Compound  Symmetry  Case  Method  Average volume per atom [Å^3/atom]  experiment
rhombohedral K3NaCrCl6  R-3m, #166  8 GPa  DFT-r2SCAN  22  -
hexagonal WS2  P6_3/mmc, #194  (0001) in-plane biaxial strain of +0.5%  PET-OMat-S+D3(BJ) (machine-learned potential)  18  unstrained WS2 (P63/mmc): volume = 17.68 Å³/atom (diffraction)
orthorhombic CrPbO4  Cmmm, #65  -  DFT-PBEsol  12  CrPbO4 (P21/c): volume = 14.67 Å³/atom (diffraction)
hexagonal CsMgCl3  P6_3/mmc, #194  (0001) in-plane biaxial strain of +1%  DFT-PBE  31  -
trigonal MoSSe  P3m1, #156  -  PBE+D3(BJ)  18  -
hexagonal BaTiO3  P6_3/mmc, #194  under uniaxial strain of -2% in the [0001] direction  rigid-ion Morse (force field)  13  unstrained BaTiO3 (P63/mmc): volume = 13.21 Å³/atom (296 K, diffraction)
cubic Ti6Ni16Ge7  Fm-3m, #225  -  PET-MAD-S 1.6 (machine-learned potential)  12  -
trigonal GaAlN2  P3m1, #156  -  DFT-r2SCAN  11  -
monoclinic Pt2Ni2GeSi3  Pm, #6  (100) in-plane biaxial strain of +2%  MACE-MPA-0 (machine-learned potential)  14  -
trigonal Pb2Si4CGe5  P3m1, #156  -  DFT-PBEsol  21  -
ZrPtSSe3  Pm  -  rev-vdW-DF2  22  -
Al5P3As2  R3m  -  PET-MAD-S 1.6 (machine-learned potential)  21  -
HgZn2O3  R3  +3.6% biaxial strain in the (0001) plane  vdW-DF-C09  14  -
SrHfCu2Sb4  P4mm  at 2 GPa  PET-MAD-S 1.6 (machine-learned potential)  22  -
monoclinic RuIr2Co  C2/m, #12  (001) in-plane biaxial strain of -0.8%  MACE-MPA-0 (machine-learned potential)  13  -
tetragonal LiAg3Cl2Br2  P4mm, #99  under uniaxial strain of +2% in the [100] direction  DFT-PBE  23  -
trigonal Zr2VCN2  P3m1, #156  -  PET-OMAD-S (machine-learned potential)  11  -
rhombohedral Sb2Se3  R-3m  -  optB88-vdW  28  Sb2Se3 (Pnma): volume = 27.09 Å³/atom (diffraction)
zinc-blende ZnTe  -  -  Stillinger-Weber (force field)  28  volume = 28.22 Å³/atom (diffraction)
tetragonal Sn2Pb3Ge5  I-4m2, #119  -  DFT-PBE  32  -
ScAlO3  R32  -  SevenNet-l3i5 (machine-learned potential)  10  ScAlO3 (Pnma): volume = 9.30 Å³/atom (293 K, diffraction)
orthorhombic MgPb2S2Se  Imm2, #44  (001) in-plane biaxial strain of -4.5%  PET-OMat-S (machine-learned potential)  24  -
tetragonal MgScS2I  I-4m2, #119  (001) in-plane biaxial strain of -0.75%  PET-MAD-S 1.6 (machine-learned potential)  27  -
CsCl-type RbBr  -  -  DFT (LDA)  31  RbBr (Fm-3m): volume = 40.65 Å³/atom (diffraction)